First-principles data

At the PBEsol level, Ga2Cu4AgLiS8 in Amm2 (10 GPa) shows a cell volume per atom of 17 Å³ per atom.
When unstrained Sn3Pt2 (P63/mmc) is measured, the volume is 21.08 Å³/atom (diffraction). At the r2SCAN level, Sn3Pt2 in P21/m ((010) in-plane biaxial strain of +3%) shows a cell volume per atom of 23 Å³ per atom.